DFT results

| formula | symmetry | system | functional | remark | result | measured |
|---|---|---|---|---|---|---|
| cubic PbMg$_{3}$Se$_{4}$ | Pm$\bar{3}$m | - | r2SCAN meta-GGA | - | density of states N(E) averaged over approximately E$_{F}$ ± 0.4 eV 0.025 states/eV per atom; formation energy referenced to the Fm$\bar{3}$m phases of PbSe and MgSe 130.3 meV atom⁻¹ | - |
| tetragonal Zn$_{2}$MgO$_{3}$ | I$\bar{4}$m2 | - | GGA-PBEsol | - | minimum optical phonon frequency ω$_{min}$ at the Γ point (imaginary modes negative) 115.6 cm⁻¹; average high-frequency dielectric constant 4.207; lattice thermal conductivity (κ$_{xx}$ + κ$_{yy}$ + κ$_{zz}$)/3 at room temperature 30.27 W/(m K); κ$_{ph}$(300 K) perpendicular to the c axis 34.02 W/(m K); mean phonon thermal conductivity κ$_{ph}$ at room temperature, excluding phonon-isotope scattering 32.61 W/(m K); polarization-averaged long-wavelength refractive index 2.051 | - |
| tetragonal ZrHfB$_{2}$ | P4/mmm | - | GGA-PBEsol | - | intrinsic resistivity at 300 K 9.6 micro-ohm cm | - |
| alpha-GeTe | R3m | -1% uniaxial strain along [1-100] | GGA-PBEsol | - | theoretical minimum vertical band gap 0.437 eV | - |
| tetragonal CuRuMo$_{2}$ | P4mm | - | GGA-PBE | doubtful: it includes the strain energy of another functional's geometry | ΔH$_{f}$ 0.22 eV per atom | - |
| half-Heusler NiTiGe | - | - | PET-OMat-S (machine-learned potential) | without LO-TO splitting | ω$_{max}$(Γ) 274 cm⁻¹ | - |
| trigonal InPd$_{2}$Au | P3m1 | - | PET-OMat-S (machine-learned potential) | - | ΔH$_{f}$ -0.08 eV per atom | - |
| HfP2 | P6/mmm | - | GGA-PBEsol | - | theoretical VBM–CBM gap 0.00 eV | - |
| V | Im-3m | +0.5% biaxial strain in the (001) plane | r2SCAN meta-GGA | doubtful | phonon-limited in-plane resistivity ρ$_{ab}$ at room temperature 30.52 micro-ohm cm; c-axis electron-phonon resistivity at room temperature 30.19 micro-ohm cm; λ 1.852; mean free path l$_{e}$ of conduction electrons at room temperature 1.341 nm | unstrained V (Im-3m): resistivity = 19.7 μΩ cm (polycrystal, 293 K, handbook value), electron–phonon coupling constant = 0.59 (empirical value); unstrained V (bcc, Im-3m): resistivity = 19.6 μΩ cm (293 K) |
| orthorhombic ZrCo$_{2}$Si$_{2}$ | Fmmm | - | PET-OMAD-S (machine-learned potential) | - | volume per atom 13.1 Å³/atom | - |
| C54 titanium disilicide | Fddd | +0.75% uniaxial deformation along [010] | GGA-PBE | - | volume per atom 14.3 Å³/atom | unstrained TiSi2 (Fddd): volume = 14.14 Å³/atom (diffraction) |
| hcp elemental lithium | P6$_{3}$/mmc | +3% uniaxial deformation along [0001] | GGA-PBEsol | - | volume per atom 20.8 Å³/atom | unstrained Li (P63/mmc): volume = 21.34 Å³/atom (78 K, diffraction) |
| antifluorite disodium selenide | - | - | GGA-PBEsol | without LO-TO splitting | ω$_{max}$(Γ) 177 cm⁻¹ | - |
| blue gold (In$_{2}$Au) | - | - | GGA-PBEsol | - | ΔH$_{f}$ -0.25 eV per atom | formation enthalpy = -18 kcal/mol (298.15 K) |
| cubic magnesium monoxide | Fm$\bar{3}$m | +2% (110) biaxial strain, out-of-plane dimension fixed | PBE+D3 | doubtful | strain-induced change in total energy 8.964 meV atom⁻¹; average of the two in-plane principal stresses (tension taken as positive) 7.354 GPa | - |
| layered LiRhO2 | R-3m | - | r2SCAN meta-GGA | - | theoretical minimum vertical band gap 1.923 eV | - |
| A15 PtV$_{3}$ | Pm$\bar{3}$n | - | GGA-PBE | doubtful: it includes the strain energy of another functional's geometry | ΔH$_{f}$ -0.43 eV per atom | - |
| Zr2N2S | P-3m1 | - | GGA-PBEsol | - | incompressibility 170 GPa | - |
| tetragonal Al$_{2}$InNAs$_{2}$ | I$\bar{4}$m2 | - | GGA-PBE | - | incompressibility 78 GPa | - |
| tetragonal PtRuTa$_{2}$ | I4/mmm | - | GGA-PBEsol | - | ΔH$_{f}$ -0.48 eV per atom | - |
| wurtzite boron monophosphide | - | external pressure of 6 GPa | HSE06 hybrid DFT | - | theoretical minimum vertical band gap 3.640 eV | BP (F-43m): smallest direct gap = 4.25 eV (film, photo- and electroreflectance) |
| hexagonal Hg$_{2}$Na | P6/mmm | - | LAK | - | density of states N(E) averaged over approximately E$_{F}$ ± 0.2 eV 0.306 states/eV per atom; Fermi-surface average of v$_{F}$ 9.940 10⁵ m/s | - |
| zinc-blende indium monophosphide | - | -3% uniaxial deformation along [001] | GGA-PBE | - | m$_{h}$* (harmonic average over directions) 0.084 m_0; strain-induced change in total energy 4.007 meV atom⁻¹; axial stress under uniaxial loading (tensile positive) -1.549 GPa | unstrained InP (sphalerite, F-43m): hole mass = 0.4 m_e |
| trigonal Cu$_{2}$AgRh | P3m1 | - | GGA-PBE | - | volume per atom 14.1 Å³/atom | - |
| tetragonal AuPt | P4/mmm | - | r2SCAN meta-GGA | - | volume per atom 16.3 Å³/atom | - |
| trigonal AlIn$_{2}$N$_{3}$ | P$\bar{3}$m1 | - | PET-OMat-S (machine-learned potential) | - | volume per atom 11.5 Å³/atom | - |
| B1 zirconium(III) nitride | - | - | DFT-LDA | - | C$_{44}$ 124.5 GPa; polycrystalline Poisson's ratio ν (Hill average) 0.256; aggregate compressional wave velocity V$_{P}$ 8.183 km/s; v$_{t}$ (polycrystal) 4.683 km/s; elastic-constant Debye temperature T$_{D}$ 684.6 K | C44 = 138 GPa (rock salt), Poisson's ratio = 0.25, Debye temperature = 515 K (calorimetric) |
| cubic AlAg$_{2}$Mg | Fm$\bar{3}$m | - | GGA-PBEsol | - | volumetric mass density 6.693 g/cc; average nearest-neighbour interatomic distance 2.781 Å; lattice parameter along the a axis 6.423 Å; Mg-site bond length averaged over the 8 nearest neighbours 2.781 Å | - |
| hexagonal lutecium | P6$_{3}$/mmc | - | GGA-PBEsol | - | density of states N(E) averaged over approximately E$_{F}$ ± 0.2 eV 1.583 states/eV per atom; Fermi-surface average of v$_{F}$ 3.317 10⁵ m/s; direction-averaged ω$_{p}$ 4.391 eV; ħω_p,ab 3.721 eV; ħω_p,c 5.490 eV; ⟨ρλ⟩ (orientational average) 9.456 10⁻¹⁶ Ω m² | - |
| L10 CuAu | P4/mmm | external pressure of 3 GPa | GGA-PBEsol | - | elastic-constant Debye temperature T$_{D}$ 226.7 K | - |
| TiSiO4 | I-4m2 | - | rigid-ion Morse (force field) | - | volume per atom 10.2 Å³/atom | - |
| cubic perovskite caesium cadmium fluoride | - | +2% (001) biaxial strain, out-of-plane dimension fixed | rSCAN | - | theoretical VBM–CBM gap 3.95 eV | - |